Task: estimate the DFT-r2SCAN result for PtPdCd4 in P4/mmm.
Answer: cell volume per atom 21.7 Å^3/atom

Task: estimate the DFT-PBEsol result for NiPdAuZn3 in I4/mmm.
Answer: cell volume per atom 13.5 Å^3/atom

Q: What does DFT (LDA) give for 1T-TiTe2?
A: The cell volume per atom is 24.3 Å^3/atom.
Experiment gives it a volume of 26.76 Å³/atom (diffraction).

Q: What does rev-vdW-DF2 give for Ga6Al2Se5S3 in P3m1?
A: The cell volume per atom is 23.7 Å^3/atom.

Q: What does SevenNet-l3i5 (machine-learned potential) give for ordered W0.75Mo0.25N in Fmm2?
A: The cell volume per atom is 10.4 Å^3/atom.

Task: estimate the MEAM (force field) result for Co3Ni4 in I4/mmm (external pressure of 6 GPa).
Answer: cell volume per atom 10.7 Å^3/atom

Q: What does DFT-HSE06 give for LiSeAsS in Cm ((100) biaxial strain, ε = -1%)?
A: The cell volume per atom is 20.0 Å^3/atom.

Q: What does GFN1-xTB (tight binding) give for Sn3Ge7Si2 in Cm ((010) biaxial strain, ε = -2%)?
A: The cell volume per atom is 25.2 Å^3/atom.

Q: What does DFT-PBEsol give for Pd2NiSi4 in C2/m (+0.8% [100] uniaxial strain) (remark: doubtful: it relaxed to a cell whose proportions differ from the given one's by over 8%)?
A: The cell volume per atom is 14.6 Å^3/atom.

Q: What does MACE-MPA-0 (machine-learned potential) give for Ca4TiN4 in P-1 (-2% [001] uniaxial strain)?
A: The cell volume per atom is 15.8 Å^3/atom.
Experimentally, unstrained Ca4TiN4 (P-1) has a volume of 15.77 Å³/atom (diffraction).

Q: What does Stillinger-Weber (force field) give for ordered CdSe0.8Te0.2 in R3m?
A: The cell volume per atom is 28.9 Å^3/atom.

Task: estimate the rev-vdW-DF2 result for C3H9Br2IS in C2/c (external pressure of 4 GPa).
Answer: cell volume per atom 12.0 Å^3/atom
In the lab, C3H9Br2IS (C2/c) at ambient pressure shows a volume of 15.46 Å³/atom (293 K, diffraction).

Task: estimate the DFT-PBEsol result for Mo4Ru3Co in I4/mmm.
Answer: cell volume per atom 13.9 Å^3/atom

Q: What does DFT-r2SCAN give for Fe3AlSiGe in P4/nmm?
A: The cell volume per atom is 11.0 Å^3/atom.

Task: estimate the BEEF-vdW result for TaSn3SSe7 in P3m1 ((0001) biaxial strain, ε = -0.5%).
Answer: cell volume per atom 27.5 Å^3/atom

Q: What does DFT-PBEsol give for UGeS in P4/nmm?
A: The cell volume per atom is 18.7 Å^3/atom.
When it is measured, the volume is 20.11 Å³/atom (diffraction).

Task: estimate the DFT-r2SCAN result for TiNbSb in I4mm.
Answer: cell volume per atom 18.6 Å^3/atom

Task: estimate the DFT-HSE06 result for W4PdGaS8 in F-43m.
Answer: cell volume per atom 18.1 Å^3/atom

Task: estimate the DFT-PBEsol result for SrCu2GeS4 in I-42m.
Answer: cell volume per atom 19.8 Å^3/atom
Experimentally, SrCu2GeS4 (P32) has a volume of 20.81 Å³/atom (diffraction).

Q: What does DFT-PBEsol give for Nb4Au in Fmmm (+2.4% [001] uniaxial strain)?
A: The cell volume per atom is 17.4 Å^3/atom.

Task: estimate the HISS result for ZrNb2WC4 in C2/m.
Answer: cell volume per atom 11.1 Å^3/atom

Task: estimate the r2SCAN+D3(BJ) result for Hf2Sn3Se10 in C2/m.
Answer: cell volume per atom 26.1 Å^3/atom

Q: What does DFT-PBEsol give for In2O in Imma?
A: The cell volume per atom is 19.0 Å^3/atom.

Task: estimate the HSEsol result for Pd3Cu2In2 in R-3m.
Answer: cell volume per atom 15.4 Å^3/atom

Task: estimate the DFT-PBEsol result for CsK2Au3C6 in C2/m.
Answer: cell volume per atom 25.5 Å^3/atom

Task: estimate the DFT-r2SCAN result for MoWCoNi2Si4 in C2 (ordering with C2 symmetry, 100% of pairs unlike).
Answer: cell volume per atom 13.9 Å^3/atom

Q: What does DFT-HSE06 give for Al2Ga2BP5 in R3m (ordering with R3m symmetry, 29% of pairs unlike)?
A: The cell volume per atom is 18.6 Å^3/atom.

Task: estimate the DFT-HSE06 result for Cu5Zn4In in P4/mmm (+0.8% [110] uniaxial strain).
Answer: cell volume per atom 13.9 Å^3/atom

Task: estimate the DFT-PBEsol result for WPt5 in P4/mmm (external pressure of 5 GPa).
Answer: cell volume per atom 14.8 Å^3/atom

Q: What does PET-MAD-S 1.6 (machine-learned potential) give for CsICl6 in R-3?
A: The cell volume per atom is 32.1 Å^3/atom.

Task: estimate the rev-vdW-DF2 result for GeBiSbSe4 in Pm (ordering with Pm symmetry, 56% of pairs unlike).
Answer: cell volume per atom 26.7 Å^3/atom

Task: estimate the DFT-HSE06 result for Ba3Ga2Ge2 in Immm.
Answer: cell volume per atom 31.4 Å^3/atom